Benchmark for K2RuO3(OH)2 (P212121)

Volume. Calculations give 14 Å³/atom with DFT (r2SCAN). Measurements give 14.28 Å³/atom (diffraction).